## KSc$_{2}$BiO$_{6}$ in #146, at 8 GPa
LDA (VWN) results
calculated E$_{g}$^dir: 1.465 eV

## MgC$_{2}$ in #136, under biaxial strain of +1% in the (001) plane
M06-2X results
calculated E$_{g}$^dir: 6.770 eV

## YAlO$_{3}$ in #74, uniaxially strained by -3% along [100]
SCAN+rVV10 results
calculated E$_{g}$^dir: 4.917 eV

## Sr3CaBr8 in I4/mmm, +1.5% uniaxial strain along [001]
EV93 results
calculated E$_{g}$^dir: 4.753 eV

## BN in F-43m, -2.4% uniaxial strain along [001]
non-SCC DFTB (tight binding) results
calculated E$_{g}$^dir: 8.611 eV
expt.: BN (hexagonal (layered), P63/mmc): smallest direct gap 6.42 eV (film, 300 K, photocurrent excitation spectroscopy)

## Ge4SSeTe2 in R3m, at 3 GPa
HSE06 results
calculated E$_{g}$^dir: 0.724 eV

## NbOCl$_{2}$Br in #12, at 8 GPa
HSE06+D3(BJ) results
calculated E$_{g}$^dir: 2.879 eV

## Mg$_{2}$Cd$_{5}$Te$_{7}$ in #160
HISS results
calculated E$_{g}$^dir: 2.169 eV

## CsLaTe$_{2}$ in #160, uniaxially strained by +2.4% along [11$\bar{2}$0]
DSH results
calculated E$_{g}$^dir: 3.365 eV

## CsK$_{2}$AsO$_{4}$ in #121, at 5 GPa
LDA results
calculated E$_{g}$^dir: 3.849 eV

## Ba$_{2}$Sb$_{2}$Se$_{5}$ in #14
PBEsol results
calculated E$_{g}$^dir: 1.153 eV

## KMgBi in #129, at 2 GPa
r²SCAN results
calculated E$_{g}$^dir: 1.229 eV
expt.: KMgBi (P4/nmm) at ambient pressure: band gap 0.02 eV (single crystal, 5.2 K, scanning tunnelling spectroscopy)

## Rb$_{2}$PbZnF$_{6}$ in #225
LDA results
calculated E$_{g}$^dir: 4.604 eV

## α-cristobalite SiO$_{2}$
DD-r²SCANH results
calculated E$_{g}$^dir: 10.50 eV
expt.: SiO2 (P42/mnm): optical gap 8.75 eV (single crystal, 290 K, optical absorption threshold)

## PtS2Cl2 in C2/m, +1.6% uniaxial strain along [010]
HSE06+D3 results
calculated E$_{g}$^dir: 1.301 eV
E$_{strain}$: 1.784 meV/atom
σ$_{uniaxial}$ (tensile > 0): 1.767 GPa

## AgZnAlS3 in Cm, on the lattice of AgZnGaS3
evGW0@r²SCAN results
calculated E$_{g}$^dir: 2.844 eV

## Cs3RbAu2P2 in Pm, +1.5% biaxial strain in the (001) plane
r²SCAN-L results
calculated E$_{g}$^dir: 1.054 eV

## ZnCd$_{4}$Se$_{5}$ in #160
PBEsol results
calculated E$_{g}$^dir: 0.509 eV

## Ba$_{3}$Sb$_{2}$S$_{4}$Te$_{2}$ in #166
rVV10 results
calculated E$_{g}$^dir: 0.511 eV

## BaAlGaB$_{2}$O$_{7}$ in #146, uniaxially strained by +2.4% along [11$\bar{2}$0]
rMGGAC results
calculated E$_{g}$^dir: 5.333 eV

## Sr$_{2}$SBr$_{2}$ in #166
B1WC results
calculated E$_{g}$^dir: 5.051 eV

## Mg2Cd3S5 in R-3m, +2% biaxial strain in the (10-10) plane, other dimensions held
WC results
calculated E$_{g}$^dir: 1.195 eV

## chalcopyrite MgGeSb$_{2}$
r²SCAN0 results
calculated E$_{g}$^dir: 1.680 eV

## HfSiO$_{4}$ in #141, -3% [110] uniaxial strain, lateral dimensions fixed
HSE06 results
calculated E$_{g}$^dir: 7.847 eV

## rocksalt MgSe, uniaxially strained by +2.4% along [001]
HSE06 results
calculated E$_{g}$^dir: 3.333 eV
expt.: unstrained MgSe (zinc blende, F-43m): band gap 4.05 eV (300 K)

## Ga$_{2}$CS in #115
PBE0 results
calculated E$_{g}$^dir: 3.451 eV

## Li$_{2}$Te in #129
DD-r²SCANH results
calculated E$_{g}$^dir: 3.742 eV

## Mg$_{2}$BeTe$_{3}$ in #9
PBEsol+D3(BJ) results
calculated E$_{g}$^dir: 2.398 eV

## NaGeCl$_{3}$ in #161
PBEsol results
calculated E$_{g}$^dir: 2.945 eV

## PbBi2S4 in R-3m
HLE17 results
calculated E$_{g}$^dir: 1.430 eV

## Sc$_{3}$AlN$_{4}$ in #65, under biaxial strain of -1% in the (001) plane
r²SCAN results
calculated E$_{g}$^dir: 0.586 eV

## Na2BeGeSe3S in P1, +1.5% biaxial strain in the (001) plane
GLLB-SC results
calculated E$_{g}$^dir: 3.828 eV